DFT results

vdW-DF3-opt2 run on RhNiCuGa (space group F-43m) finished: volume per atom = 12 Å3/atom
WC run on cubic cadmium selenide (space group F-43m), -1.5% biaxial strain in the (111) plane finished: volume per atom = 28 Å3/atom; vs measured: unstrained CdSe (P63mc): volume 28.05 Å³/atom (diffraction)
SCAN run on La₃As₂Bi (space group P-3m1) finished: volume per atom = 32 Å3/atom
DFT-PBEsol run on CdBe2S2Se (space group Imm2), +0.8% uniaxial strain along [100] finished: volume per atom = 18 Å3/atom
rVV10 run on HfSeTe (space group P6₃mc) finished: volume per atom = 29 Å3/atom
HISS+SOC run on BeIn₂SnAs₂P₂ (space group C2), at 2 GPa finished: volume per atom = 23 Å3/atom
DFT-PBEsol run on MnCo₂Sn₃ (space group Cmmm), -1% biaxial strain in the (100) plane finished: volume per atom = 17 Å3/atom
r²SCAN+D3(BJ) run on orthorhombic SiS2 (space group Ibam) finished: volume per atom = 24 Å3/atom; vs measured: volume 24.96 Å³/atom (diffraction)
DFT-PBEsol run on Hf2FeCoAl8 (space group I4/mmm) finished: volume per atom = 15 Å3/atom
SevenNet-0 (machine-learned potential) run on BaAg3Pb (space group Fmm2) (remark: doubtful: it relaxed to a cell whose proportions differ from the given one's by over 8%) finished: volume per atom = 28 Å3/atom
optPBE-vdW run on Na₂ScBO₄ (space group I-4) finished: volume per atom = 12 Å3/atom
CHGNet 0.3.0 (machine-learned potential) run on HgBe₃Te₄ (space group Amm2) finished: volume per atom = 26 Å3/atom